{"formula": "O3-potassium chromium disulfide", "xc": "DFT (PBEsol)", "maximum atom-resolved spin moment [μ_B]": 2.727, "measured": "ordered moment = 3.04 μB (for Cr, powder neutron diffraction)"}
{"formula": "In2GaAl2Sb5", "sg": "Imm2", "case": "(100) surface, 9.1 Å film", "xc": "DFT (PBE)", "average nearest-neighbour interatomic distance [Å]": 2.721, "vertical distance between the film's topmost and bottommost nuclei [Å]": 7.609, "shortest nearest-neighbor distance [Å]": 2.674}
{"formula": "SnSi3 (tin silicide)", "sg": "Fmm2, No. 42", "case": "(010) surface plane, hydrogen-terminated film, 4.8 Å thick", "xc": "DFT (PBE)", "calculated energy band gap [eV]": 1.1}
{"formula": "potassium tellurite", "sg": "P-3, No. 147", "xc": "DFT (PBEsol)", "length of lattice vector a [Å]": 6.283, "length of lattice vector c [Å]": 6.976, "mass density [g/cm^3]": 3.534, "average nearest-neighbour interatomic distance [Å]": 2.164, "mean interatomic distance between potassium and its 6 nearest neighbouring atoms [Å]": 2.811, "measured": "a = 6.279, c = 7.069 Å (diffraction)"}
{"formula": "Cu5Zn2", "sg": "R-3m", "xc": "DFT (PBEsol)", "DOS near EF (about ±0.2 eV) [states/eV per atom]": 0.283}
{"formula": "hcp Y", "sg": "P63/mmc", "case": "(10-10) surface, 15.6 Å film", "xc": "rVV10", "workfunction [eV]": 3.5, "measured": "Y (P63/mmc): work function = 3.1 eV (photoelectric measurement)"}
{"formula": "PbSe", "sg": "I4/mmm", "case": "under +1% of biaxial strain in the (001) plane", "xc": "DFT (PBEsol)", "length of lattice vector a [Å]": 4.407, "length of lattice vector c [Å]": 6.071}
{"formula": "ScIn3O6 (scandium indium oxide)", "sg": "R3, No. 146", "xc": "DFT (PBEsol)", "volume per atom [Å^3/atom]": 12}